Simulation summary

Formula, Symmetry, Case, experiment, Theory, Remark, Calculated band gap [eV]
Mo3AlC2, P63/mmc, -2.4% biaxial strain in the (0001) plane, -, DFT (r2SCAN), -, 0.00
PbMg5S3Se3, "Cm, #8", at 8 GPa, -, GW (G₀W₀@PBE), -, 2.66
Hf3C2, "P6_3/mmc, #194", at 1.5 GPa, -, DFT (PBEsol), -, 0.00
KNbO3, "P4mm, #99", -1.6% biaxial strain in the (001) plane, -, GW (G₀W₀@LDA), -, 3.19
Rb2AgBiCl6, P4/mmm, -, -, HSE06+D3(BJ), -, 0.55
SrTiO3, "Amm2, #38", -2% biaxial strain in the (010) plane, "unstrained SrTiO3 (perovskite): band gap = 3.2 eV (indirect, approximate)", GW (G₀W₀@PBEsol), -, 3.62
AgInSe2, "P3m1, #156", -, AgInSe2 (I-42d): band gap = 1.18 eV, RPBE, -, 0.00
Na2Zn2CSe, "P4mm, #99", +1.2% uniaxial strain along [001], -, HSE06@PBE, -, 1.15
SrAl2PbO6, P4/mmm, -, -, rSCAN, -, 0.00
InGaAsSb, Pmm2, -1.5% biaxial strain in the (001) plane, -, DFT (PBE), -, 0.00
ordered Mg0.5Zn0.5O, "R-3m, #166", "+2% biaxial strain in the (0001) plane, other dimensions held", "Mg0.5Zn0.5O (alloy): band gap = 4.5 eV (film, metastable solid solution)", WC, -, 2.13
ordered Cd0.5Hg0.5S, "P3m1, #156", "+2% uniaxial strain along [11-20], other dimensions held", -, DFT (r2SCAN), -, 0.45
La2MnSiO6, "P-1, #2", -, -, HSEsol, not the ground state, 3.64
ordered Sc0.5Al0.5N, "P3m1, #156", at 9 GPa, -, DFT (LDA), -, 3.19
rock-salt InSb, Fm-3m, "+1.5% biaxial strain in the (001) plane, other dimensions held", "unstrained InSb (sphalerite, F-43m): band gap = 0.18 eV (at Γ)", DFT (LDA), -, 0.00
AlBAs2, R3m, +3% uniaxial strain along [0001], -, PBE0@PBE, -, 1.43
ordered Si0.5Ge0.5O2, "I4_1md, #109", -, -, AM05, -, 3.10
Sn3GeO8, Pmmm, -1.5% biaxial strain in the (001) plane, -, GLLB-SC, -, 3.11
GaAlO3, "R3c, #161", -, "GaAlO3 (alloy, R-3c): band gap = 6.45 eV (film, XPS energy-loss onset)", HSE06@PBE, -, 5.68
In2GaAs3, I-4m2, +1.2% biaxial strain in the (001) plane, -, DFT (PBEsol), -, 0.00
TiW, "Cmmm, #65", -1.5% uniaxial strain along [010], -, DFT (PBEsol), -, 0.00
Ge2N2O, "Cmc2_1, #36", -, -, PBE0@PBE, -, 4.74
Hf2Zr3TaN6, "P3m1, #156", -3% biaxial strain in the (0001) plane, -, AM05, -, 0.00
TaNS, "P2_1/c, #14", -, -, DFT (r2SCAN), -, 0.33
ZrHfGe2Si2, "C2, #5", -, -, DFT (PBE), -, 0.00
Li3CuB4C4, P2/m, -1.5% uniaxial strain along [001], -, PBEsol0, "doubtful: the step to a band edge, which was taken from another method's bands, may not hold here", 1.18
In4AlBN6, P3m1, -, -, PW91, -, 0.23
ordered W0.5Mo0.5Te2, "P-6m2, #187", -, -, rev-vdW-DF2, -, 0.69
anti-K2NiF4-type Ca4Bi2O, -, +3% uniaxial strain along [001], -, PBE0@PBE, -, 2.31
ordered In0.75Al0.25Sb, "Cm, #8", Cm order with 33% unlike pairs, -, PBE0, "doubtful: the k-mesh, or the interpolation on it, may be too coarse", 1.19
HfTi3AlN3, P-3m1, "+3.6% uniaxial strain along [0001], other dimensions held", -, DFT (LDA), -, 0.00
cubic perovskite LaAlO3, -, at 12 GPa, "LaAlO3 (perovskite, R-3c) at ambient pressure: band gap = 5.6 eV", DFT (PBE), -, 3.68